Co2FeSi (Fm-3m)
functional: PBE+D2
mean density of states in a window of roughly ±0.2 eV centred on EF: 0.831 states/eV per atom
Fermi velocity averaged over the Fermi surface: 2.780 10⁵ m/s
spin polarization around the Fermi energy: -57.49 %
largest atomic spin magnetic moment: 2.723 μB
observed: ordered moment = 2.6 μB (L2_1 full Heusler, for Fe, 300 K, XMCD at L2)

MnVPAs (P3m1)
functional: DFT (PBE)
mean density of states in a window of roughly ±0.2 eV centred on EF: 0.691 states/eV per atom
Fermi velocity averaged over the Fermi surface: 2.295 10⁵ m/s
spin polarization around the Fermi energy: -4.80 %
largest atomic spin magnetic moment: 1.836 μB

Mo2Rh (Fm-3m), at 3 GPa
functional: DFT (PBEsol)
mean density of states in a window of roughly ±0.2 eV centred on EF: 1.065 states/eV per atom
Fermi velocity averaged over the Fermi surface: 3.886 10⁵ m/s

MnGaSe2I (P2/m), at the lattice parameters of MnGaSe2Br
functional: DFT-LDA
mean density of states in a window of roughly ±0.2 eV centred on EF: 0.512 states/eV per atom
spin polarization around the Fermi energy: -23.71 %
largest atomic spin magnetic moment: 3.637 μB

ordered Si0.5Sn0.5 (P-6m2)
functional: RPBE
mean density of states in a window of roughly ±0.2 eV centred on EF: 0.291 states/eV per atom

Pd3Fe (Pm-3m), on the lattice of Co3Fe
functional: DFT (PBE)
mean density of states in a window of roughly ±0.2 eV centred on EF: 0.943 states/eV per atom
Fermi velocity averaged over the Fermi surface: 3.238 10⁵ m/s
spin polarization around the Fermi energy: -46.48 %
Hill shear modulus: 167.3 GPa
E_Hill: 457.8 GPa
elastic tensor component C11: 693.1 GPa

ordered PdSe0.5Te0.5, 2D form
functional: DFT (PBE)
mean density of states in a window of roughly ±0.2 eV centred on EF: 0.703 states/eV per atom

HfSiCSn (Pmm2)
functional: DFT (PBEsol)
mean density of states in a window of roughly ±0.2 eV centred on EF: 0.719 states/eV per atom

FeNiB2 (Pmc21), +1.5% biaxial strain in the (001) plane
functional: DFT (PBEsol)
remark: doubtful
mean density of states in a window of roughly ±0.2 eV centred on EF: 0.179 states/eV per atom

HfSi (Cmmm), on the lattice of TiSi
functional: r2SCAN meta-GGA
mean density of states in a window of roughly ±0.2 eV centred on EF: 0.297 states/eV per atom
Fermi velocity averaged over the Fermi surface: 7.298 10⁵ m/s

Sn2CSi (P3m1), under uniaxial strain of -1.2% in the [0001] direction
functional: r2SCAN meta-GGA
mean density of states in a window of roughly ±0.2 eV centred on EF: 0.114 states/eV per atom

CoCu2 (I4/mmm)
functional: DFT (PBEsol)
mean density of states in a window of roughly ±0.2 eV centred on EF: 0.838 states/eV per atom
Fermi velocity averaged over the Fermi surface: 3.531 10⁵ m/s
spin polarization around the Fermi energy: -63.58 %
largest atomic spin magnetic moment: 1.665 μB
orientationally averaged unscreened plasma frequency: 6.602 eV
intraband plasma frequency ωp (E ∥ ab): 6.677 eV